Calculated properties

We ran r²SCAN on Zr2CoH5 (P4/ncc, tetragonal) and found that its G-modulus is 76.6 GPa, its E is 195 GPa, its Poisson's ratio (μ) is 0.27, its calculated density is 6.10 g/cm³, its hydrostatic bulk modulus is 144 GPa and its Ranganathan–Ostoja-Starzewski anisotropy index is 0.08. When CsI (CsCl type, Pm-3m) is measured, the shear modulus is 7.3 GPa. When CsI (Pm-3m) is measured, the Young's modulus is 18 GPa and the Poisson's ratio is 0.265 (isotropic value compiled from measured elastic data). When CsI (cubic, Pm-3m) is measured, the density is 4.51 g/cm³ (298 K). When CsI (phase not stated) is measured, the bulk modulus is 12.6 GPa (298 K, adiabatic, from single-crystal elastic constants, ultrasonic). When CsI (Fm-3m, cubic) is calculated with r2SCAN+rVV10, the G-modulus is 4.6 GPa, the E is 12.1 GPa, the Poisson's ratio (μ) is 0.32, the calculated density is 3.82 g/cm³, the hydrostatic bulk modulus is 11.2 GPa and the Ranganathan–Ostoja-Starzewski anisotropy index is 7.3. We ran r²SCAN on La3Ni2Al7 (R-3m, rhombohedral) and found that its G-modulus is 53.3 GPa, its E is 132 GPa, its Poisson's ratio (μ) is 0.24, its calculated density is 5.12 g/cm³, its hydrostatic bulk modulus is 83.6 GPa and its Ranganathan–Ostoja-Starzewski anisotropy index is 0.12. In experiments on MnP4 (C2/c), the density is 4.09 g/cm³ (monoclinic, eight-layer stacking variant, directly measured density). When 8-MnP4 is calculated with r²SCAN, the G-modulus is 126 GPa, the E is 293 GPa, the Poisson's ratio (μ) is 0.16, the calculated density is 4.11 g/cm³, the hydrostatic bulk modulus is 142 GPa and the Ranganathan–Ostoja-Starzewski anisotropy index is 0.26. We ran r2SCAN+rVV10 on Zr2AsSe6 (C2/m) and found that its G-modulus is 12.6 GPa, its E is 33.4 GPa, its Poisson's ratio (μ) is 0.33, its calculated density is 5.31 g/cm³, its hydrostatic bulk modulus is 25.3 GPa and its Ranganathan–Ostoja-Starzewski anisotropy index is 10. We ran r²SCAN on YMg2Co (P-1, triclinic) and found that its G-modulus is 18.8 GPa, its E is 50.0 GPa, its Poisson's ratio (μ) is 0.33, its calculated density is 3.81 g/cm³, its hydrostatic bulk modulus is 48.5 GPa and its Ranganathan–Ostoja-Starzewski anisotropy index is 5.0. We ran r²SCAN on YTiRuSi2 (I-4m2) and found that its G-modulus is 60.2 GPa, its E is 159 GPa, its Poisson's ratio (μ) is 0.32, its calculated density is 5.70 g/cm³, its hydrostatic bulk modulus is 145 GPa and its Ranganathan–Ostoja-Starzewski anisotropy index is 0.50. We ran r²SCAN on LaFeGe2 (P-1) and found that its G-modulus is 42.6 GPa, its E is 109 GPa, its Poisson's ratio (μ) is 0.28, its calculated density is 6.97 g/cm³, its hydrostatic bulk modulus is 84.5 GPa and its Ranganathan–Ostoja-Starzewski anisotropy index is 0.36. We ran r²SCAN on RbCdB3O6 (C2/c) and found that its G-modulus is 13.7 GPa, its E is 37.2 GPa, its Poisson's ratio (μ) is 0.36, its calculated density is 3.61 g/cm³, its hydrostatic bulk modulus is 40.8 GPa and its Ranganathan–Ostoja-Starzewski anisotropy index is 3.9. When Mg2NiGa8 (P4/mmm, tetragonal) is calculated with r²SCAN, the G-modulus is 21.1 GPa, the E is 57.5 GPa, the Poisson's ratio (μ) is 0.36, the calculated density is 5.99 g/cm³, the hydrostatic bulk modulus is 70.3 GPa and the Ranganathan–Ostoja-Starzewski anisotropy index is 0.38. We ran r2SCAN+rVV10 on Sn2TeSe3 (Pmn21, orthorhombic) and found that its G-modulus is 18.7 GPa, its E is 46.7 GPa, its Poisson's ratio (μ) is 0.25, its calculated density is 5.99 g/cm³, its hydrostatic bulk modulus is 23.9 GPa and its Ranganathan–Ostoja-Starzewski anisotropy index is 2.9. When C12H13N3O (P-1, triclinic) is calculated with r2SCAN+rVV10, the G-modulus is 5.6 GPa, the E is 14.5 GPa, the Poisson's ratio (μ) is 0.31, the calculated density is 1.38 g/cm³, the hydrostatic bulk modulus is 11.9 GPa and the Ranganathan–Ostoja-Starzewski anisotropy index is 4.8.